DFT results

Q: What does PBE+D3(BJ) give for Te-site Bi in ordered SnS1.5Te0.5 (P3m1, #156) (1 in 4)?
A: The unit-cell edge length a is 3.733 Å, the lattice constant c is 12.50 Å, the average bond length at the dopant site (3 nearest neighbors) is 2.968 Å and the ΔV/V (per-atom volumes) is 1.926 %.

Task: estimate the DFT (r2SCAN) result for Al-site Pb in wurtzite aluminum phosphide (P6_3mc, #186) (1 in 18).
Answer: unit-cell edge length a 3.895 Å, lattice constant c 6.381 Å, average bond length at the dopant site (4 nearest neighbors) 2.660 Å and ΔV/V (per-atom volumes) 2.235 %

Q: What does DFT (PBE) give for O-site N (site 2 of 3) in Al2O3 (alumina) (R3m, #160) (under -2% of biaxial strain in the (0001) plane, 8.33% N)?
A: The unit-cell edge length a is 2.980 Å.

Q: What does DFT (r2SCAN) give for Ta-site Nb in Ta2Si (ditantalum silicide) (I4/mcm, #140) (1 in 16)?
A: The unit-cell edge length a is 6.173 Å, the lattice constant c is 5.057 Å, the average bond length at the dopant site (15 nearest neighbors) is 3.020 Å and the ΔV/V (per-atom volumes) is 0.089 %.

Task: estimate the PBE+D3(BJ) result for Ga8Te2Se3S3 (P3m1, #156).
Answer: unit-cell edge length a 3.792 Å, lattice constant c 31.70 Å, D_calc 4.822 g/cm^3, average nearest-neighbor distance ⟨dNN⟩ 2.454 Å and mean nearest-neighbour (NN) distance of gallium for a coordination number of 4 2.472 Å

Q: What does DFT (PBE) give for Ga2AlAs3 (P3m1, #156)?
A: The unit-cell edge length a is 4.072 Å and the lattice constant c is 9.965 Å.

Task: estimate the DFT (PBE) result for inverse spinel cadmium stannate (Imma, #74).
Answer: unit-cell edge length a 6.529 Å, lattice parameter b 6.571 Å and lattice constant c 9.571 Å

Q: What does DFT (PBE) give for Ga-site Si in CoCuGaAs (Pmn2_1, #31) (1 in 8)?
A: The unit-cell edge length a is 3.408 Å, the lattice parameter b is 5.663 Å, the lattice constant c is 5.865 Å, the average bond length at the dopant site (8 nearest neighbors) is 2.537 Å and the ΔV/V (per-atom volumes) is -0.712 %.

Q: What does DFT (PBEsol) give for N-site C (site 1 of 2) in beta-silicon nitride (P6_3/m, #176) (1 in 16)?
A: The unit-cell edge length a is 7.690 Å, the lattice constant c is 2.906 Å, the average bond length at the dopant site (3 nearest neighbors) is 1.815 Å and the ΔV/V (per-atom volumes) is 1.436 %.

Q: What does DFT (PBE) give for Ge substituting for As in Hf3As2S3 (P-62m) (1 in 6)?
A: The unit-cell edge length a is 7.176 Å, the lattice constant c is 3.687 Å, the average bond length at the dopant site (6 nearest neighbors) is 2.887 Å and the ΔV/V (per-atom volumes) is -0.105 %.

Q: What does DFT (PBEsol) give for S-site As in NiCo2S4 (nickel cobalt sulfide) (Fd-3m, #227) (6.25% As)?
A: The unit-cell edge length a is 9.217 Å, the average bond length at the dopant site (4 nearest neighbors) is 2.337 Å and the ΔV/V (per-atom volumes) is 0.683 %.

Task: estimate the PBE+D3(BJ) result for NbMoS4 (Cm, #8).
Answer: unit-cell edge length a 11.81 Å, lattice parameter b 3.232 Å, lattice constant c 5.606 Å, D_calc 4.985 g/cm^3, average nearest-neighbor distance ⟨dNN⟩ 2.416 Å and angle between the a and c axes of the conventional cell 99.18 deg

Q: What does DFT (PBE) give for Sr3CdF8 (Pm-3m)?
A: The unit-cell edge length a is 5.766 Å.

Q: What does DFT (PBEsol) give for B20 MnSi (P213)?
A: The unit-cell edge length a is 4.472 Å.
In the lab, it shows a = 4.558 Å (cubic B20, X-ray diffraction).

Task: estimate the DFT (PBEsol) result for Si-site B (next to 4 C) in Si4C3Ge (Pm, #6) (1 in 16).
Answer: unit-cell edge length a 5.388 Å, lattice parameter b 3.132 Å, lattice constant c 5.765 Å, average bond length at the dopant site (4 nearest neighbors) 1.821 Å and ΔV/V (per-atom volumes) -2.301 %

Task: estimate the DFT (LDA) result for ordered Si0.5Sn0.5 (Pmma, #51).
Answer: unit-cell edge length a 4.138 Å, lattice parameter b 4.213 Å, lattice constant c 5.966 Å, D_calc 4.687 g/cm^3, average nearest-neighbor distance ⟨dNN⟩ 2.490 Å and shortest distance between non-H atoms 2.410 Å

Q: What does DFT (PBE) give for Se-site As in AgAlSSe (R3m, #160) (under +3% of biaxial strain in the (0001) plane (on the ordered crystal's own axes), 1 in 7)?
A: The unit-cell edge length a is 4.208 Å, the lattice constant c is 19.60 Å, the average bond length at the dopant site (4 nearest neighbors) is 2.555 Å and the ΔV/V (per-atom volumes) is 0.168 %.

Task: estimate the DFT (PBE) result for Ir11Ni (P-6m2).
Answer: unit-cell edge length a 2.736 Å and lattice constant c 26.47 Å

Q: What does DFT (PBE) give for Cs2LiLaCl6 (CLLC) (I4/mmm, #139)?
A: The unit-cell edge length a is 7.667 Å, the lattice constant c is 10.84 Å, the D_calc is 3.255 g/cm^3, the average nearest-neighbor distance ⟨dNN⟩ is 2.893 Å and the mean nearest-neighbour (NN) distance of cesium for a coordination number of 12 is 3.833 Å.
In the lab, Cs2LiLaCl6 (elpasolite, Fm-3m) shows a density of 3.3 g/cm³ (single crystal, Ce-doped).

Task: estimate the DFT (PBE) result for MgCdZnO3 (Imm2, #44).
Answer: unit-cell edge length a 3.373 Å, lattice parameter b 3.384 Å and lattice constant c 14.42 Å

Task: estimate the DFT (r2SCAN) result for ZrTiHf2C2N2 (P4/mmm, #123).
Answer: unit-cell edge length a 3.222 Å and lattice constant c 9.026 Å

Q: What does DFT (r2SCAN) give for CaB6 (calcium hexaboride) (Pm-3m, #221)?
A: The unit-cell edge length a is 4.138 Å, the D_calc is 2.459 g/cm^3, the average nearest-neighbor distance ⟨dNN⟩ is 1.866 Å and the shortest nearest-neighbor distance is 1.669 Å.
As measured, it has a = 4.152 Å and a density of 2.43 g/cm³ (288 K).

Q: What does DFT (PBEsol) give for Ti-site Ta in TiWO5 (Pmc2_1, #26) (1 in 4)?
A: The unit-cell edge length a is 3.486 Å, the lattice parameter b is 5.546 Å, the lattice constant c is 11.82 Å, the average bond length at the dopant site (5 nearest neighbors) is 1.933 Å and the ΔV/V (per-atom volumes) is 2.013 %.

Task: estimate the DFT (r2SCAN) result for In-site Ge (site 1 of 3) in ordered In0.375Al0.625N (Pm, #6) (1 in 6).
Answer: unit-cell edge length a 5.654 Å, lattice parameter b 3.241 Å, lattice constant c 10.52 Å, average bond length at the dopant site (4 nearest neighbors) 1.914 Å and ΔV/V (per-atom volumes) -1.394 %

Task: estimate the DFT (PBE) result for vanadium-site Ti (site 2 of 2) in a sheet of V2MoO8 (1 in 6).
Answer: unit-cell edge length a 3.695 Å, lattice parameter b 18.40 Å, thickness t measured between outermost atomic centres 4.720 Å, average bond length at the dopant site (5 nearest neighbors) 1.927 Å and per-atom area change ΔA/A0 0.240 %

Q: What does PBE+D3(BJ) give for Se-site As (site 1 of 3) in SnPtSSe3 (P3m1, #156) (1 in 12)?
A: The unit-cell edge length a is 3.794 Å, the lattice constant c is 10.35 Å, the average bond length at the dopant site (3 nearest neighbors) is 2.508 Å and the ΔV/V (per-atom volumes) is -1.817 %.

Task: estimate the PBE+D3(BJ) result for TaRhTe4 (Pmn21).
Answer: unit-cell edge length a 3.741 Å, lattice parameter b 12.55 Å, lattice constant c 12.84 Å, D_calc 8.753 g/cm^3, average nearest-neighbor distance ⟨dNN⟩ 2.692 Å and average layer-to-layer distance 6.419 Å
Measurements on it find a = 3.757, b = 12.548, c = 13.166 Å (powder XRD, on the paper's own axes).

Q: What does DFT (PBE) give for Al4P3Sb (R3m)?
A: The unit-cell edge length a is 4.015 Å and the lattice constant c is 39.51 Å.

Q: What does DFT (r2SCAN) give for ferroelectric sodium nitrite?
A: The unit-cell edge length a is 3.457 Å, the lattice parameter b is 5.384 Å, the lattice constant c is 5.496 Å, the D_calc is 2.240 g/cm^3, the average nearest-neighbor distance ⟨dNN⟩ is 1.556 Å and the shortest nearest-neighbor distance is 1.266 Å.
As measured, it has a = 3.665, b = 5.358, c = 5.67 Å (diffraction, on the paper's own axes) and a density of 2.168 g/cm³ (body-centered orthorhombic).

Task: estimate the DFT (PBEsol) result for α-molybdenum disilicide.
Answer: unit-cell edge length a 3.192 Å and lattice constant c 7.824 Å
When MoSi2 (I4/mmm) is measured, a = 3.2, c = 7.8 Å (tetragonal).

Task: estimate the DFT (PBEsol) result for In2CTe (R3m, #160).
Answer: unit-cell edge length a 3.947 Å, lattice constant c 21.68 Å, D_calc 6.287 g/cm^3, average nearest-neighbor distance ⟨dNN⟩ 2.362 Å and shortest nearest-neighbor distance 2.173 Å

Q: What does DFT (r2SCAN) give for Ge-site Ga (site 1 of 4) in Sn3Ge4SeTe6 (Cm, #8) (1 in 12)?
A: The unit-cell edge length a is 7.854 Å, the lattice parameter b is 4.251 Å, the lattice constant c is 24.92 Å, the average bond length at the dopant site (6 nearest neighbors) is 3.073 Å and the ΔV/V (per-atom volumes) is -0.319 %.